Simulation summary

Calculations on ordered Ge0.375Si0.625 in #1 with PBEsol yield an a of 3.906 angstrom, a b-axis lattice constant of 6.398 angstrom and a c-axis lattice parameter of 7.360 angstrom.
Calculations on ScTaO4 in #36 with PBE yield an a of 3.751 angstrom, a b-axis lattice constant of 15.92 angstrom, a c-axis lattice parameter of 5.264 angstrom, a ρ of 6.127 g/cm3, a mean NN distance of 1.970 angstrom and a Sc–neighbour distance averaged over the 7 closest atoms of 2.276 angstrom.
With PBEsol, we obtain for WVC2 in #25 an a of 2.759 angstrom, a b-axis lattice constant of 2.854 angstrom and a c-axis lattice parameter of 4.932 angstrom.
With LDA, we obtain for ordered Ge1.5Si1.5N4 in #174 an a of 7.791 angstrom and a c-axis lattice parameter of 2.978 angstrom.
Calculations on W3ReO12 in P4/mmm with r2SCAN yield an a of 7.596 angstrom and a c-axis lattice parameter of 3.797 angstrom.
Calculations on substitutional Ge on the Bi site in BiPO5 in #9 (1 out of 6) with PBE yield an a of 5.190 angstrom, a b-axis lattice constant of 17.89 angstrom, a c-axis lattice parameter of 4.525 angstrom, an average of the 6 shortest interatomic distances from the doping site of 2.326 angstrom and a ΔV/V (per-atom volumes) of -1.418 %.
Calculations on substitutional Si on the As site (site 1 of 2) in Ga4As3Bi in #25 (16.7% Si doping) with PBEsol yield an a of 4.020 angstrom, a b-axis lattice constant of 8.233 angstrom, a c-axis lattice parameter of 5.909 angstrom and a ΔV/V (per-atom volumes) of -1.010 %.
With PBE, we obtain for Sc substituting for Nb (3-fold site) in Ti3Nb3Al2C4 in P-3m1 (11.1% Sc) an a of 3.121 angstrom, a c-axis lattice parameter of 18.88 angstrom, an average of the 3 shortest interatomic distances from the doping site of 2.220 angstrom and a ΔV/V (per-atom volumes) of 0.922 %.
With r2SCAN, we obtain for Cr2O3 in #167 an a of 4.955 angstrom and a c-axis lattice parameter of 13.66 angstrom. In experiments on it, a = 4.954, c = 13.584 Å (hexagonal).
Calculations on substitutional Hf on the Zr site in ZrNi4Zn in #216 (1 out of 4) with PBEsol yield an a of 6.673 angstrom, an average of the 16 shortest interatomic distances from the doping site of 2.789 angstrom and a ΔV/V (per-atom volumes) of -0.354 %.
With PBE, we obtain for substitutional Si on the N site (next to 3 Al and 1 Ga) in Ga7AlN2P6 in #8 (1 out of 6) an a of 6.514 angstrom, a b-axis lattice constant of 3.761 angstrom, a c-axis lattice parameter of 24.66 angstrom, an average of the 4 shortest interatomic distances from the doping site of 2.516 angstrom and a ΔV/V (per-atom volumes) of 2.271 %.
With LDA, we obtain for NaSnP in #186 an a of 3.835 angstrom and a c-axis lattice parameter of 11.38 angstrom. As measured, NaSnP (P63mc) has a = 3.882, c = 11.68 Å (298 K, powder XRD).
With PBEsol, we obtain for LuRu3C in #65 (ε_biaxial = +2.4%, strain plane (110) in the ordered-cell basis) an a of 5.678 angstrom, a b-axis lattice constant of 5.912 angstrom and a c-axis lattice parameter of 4.181 angstrom.
With PBEsol, we obtain for NiAs-type SnCu in #194 an a of 4.119 angstrom, a c-axis lattice parameter of 4.987 angstrom, a ρ of 8.259 g/cm3, a mean NN distance of 2.589 angstrom and a shortest interatomic distance of 2.494 angstrom. When it is measured, a = 4.2, c = 5.1 Å (NiAs type (B8)).
With PBEsol, we obtain for Sc3In2N5 in C2/m an a of 10.58 angstrom, a b-axis lattice constant of 3.232 angstrom, a c-axis lattice parameter of 7.884 angstrom, a ρ of 6.139 g/cm3, a mean NN distance of 2.235 angstrom and a conventional unit cell angle β of 119.4 degrees.
With rev-vdW-DF2, we obtain for NbPt2Se6 in P-3m1 an a of 3.678 angstrom.
Calculations on CsRbOs4O12 in I-4m2 with PBEsol yield an a of 7.157 angstrom and a c-axis lattice parameter of 10.12 angstrom.
With r2SCAN, we obtain for Ti2Pt2GeSi in #31 an a of 3.836 angstrom, a b-axis lattice constant of 6.398 angstrom and a c-axis lattice parameter of 7.429 angstrom.
With PBEsol, we obtain for Hf5Nb3C8 in #123 an a of 3.214 angstrom and a c-axis lattice parameter of 18.18 angstrom.
With PBE+D3(BJ), we obtain for substitutional Sb on the Sn site in ZrSnSe3Te in #156 (1 out of 4) an a of 3.830 angstrom, a c-axis lattice parameter of 12.37 angstrom, an average of the 6 shortest interatomic distances from the doping site of 2.780 angstrom and a ΔV/V (per-atom volumes) of 0.466 %.
With rev-vdW-DF2, we obtain for substitutional Cr on the W site (site 1 of 3) in W3MoSe6Te2 in #156 (1 out of 9) (remark: doubtful) an a of 3.355 angstrom, a c-axis lattice parameter of 26.58 angstrom, an average of the 6 shortest interatomic distances from the doping site of 2.553 angstrom and a ΔV/V (per-atom volumes) of -0.575 %.
With PBEsol, we obtain for substitutional Cd on the In site in alpha′-Ag3In (1 out of 8) an a of 4.134 angstrom, an average of the 12 shortest interatomic distances from the doping site of 2.918 angstrom and a ΔV/V (per-atom volumes) of -0.181 %.
Calculations on Sb substituting for Te in HgTe in P3221 (under +2.25% of biaxial strain in the (0001) plane, 16.7% Sb) with PBEsol yield an a of 4.613 angstrom, a c-axis lattice parameter of 9.852 angstrom, an average of the 2 shortest interatomic distances from the doping site of 2.732 angstrom and a ΔV/V (per-atom volumes) of -1.040 %.
With PBEsol, we obtain for substitutional S on the B site in YB2C2 in #127 (1 out of 16) an a of 5.342 angstrom, a c-axis lattice parameter of 3.555 angstrom, an average of the 3 shortest interatomic distances from the doping site of 1.761 angstrom and a ΔV/V (per-atom volumes) of 2.326 %.
With r2SCAN, we obtain for substitutional Pb on the Ga site in GaAlAsSb in #25 (1 out of 8) an a of 4.193 angstrom, a b-axis lattice constant of 4.262 angstrom, a c-axis lattice parameter of 5.951 angstrom, an average of the 4 shortest interatomic distances from the doping site of 2.844 angstrom and a ΔV/V (per-atom volumes) of 2.522 %.
Calculations on ordered Sn0.25Ge0.75 in #156 with PBEsol yield an a of 4.153 angstrom, a c-axis lattice parameter of 6.876 angstrom, a ρ of 5.443 g/cm3, a mean NN distance of 2.511 angstrom and a shortest distance between non-H atoms of 2.468 angstrom.
Calculations on Pa3Sb4 in #220 with r2SCAN yield an a of 9.145 angstrom.
With PBEsol, we obtain for substitutional Cd on the Al site in rhombohedral BiAlO3 in #161 (1 out of 8) an a of 5.449 angstrom, a c-axis lattice parameter of 13.41 angstrom, an average of the 6 shortest interatomic distances from the doping site of 2.223 angstrom and a ΔV/V (per-atom volumes) of 4.494 %.
With r2SCAN, we obtain for Pd2Au3Ag in C2/m an a of 4.972 angstrom, a b-axis lattice constant of 8.637 angstrom, a c-axis lattice parameter of 4.917 angstrom, a ρ of 15.20 g/cm3, a mean NN distance of 2.846 angstrom and a conventional unit cell angle β of 109.4 degrees.
Calculations on CoPtPdNi in P4mm with PBEsol yield an a of 2.659 angstrom, a c-axis lattice parameter of 7.218 angstrom, a ρ of 13.64 g/cm3, a mean NN distance of 2.602 angstrom and a shortest interatomic distance of 2.597 angstrom.
With PBE, we obtain for ordered Hf0.5Zr0.5O2 in #115 an a of 3.605 angstrom and a c-axis lattice parameter of 5.255 angstrom.
Calculations on substitutional Hg on the Ga site in In3GaSe3S in #156 (1 in every 4, with -1.6% equibiaxial strain parallel to (0001) in the ordered crystal's frame) with PBE+D3(BJ) yield an a of 3.863 angstrom, a c-axis lattice parameter of 16.30 angstrom, an average of the 4 shortest interatomic distances from the doping site of 2.687 angstrom and a ΔV/V (per-atom volumes) of -1.154 %.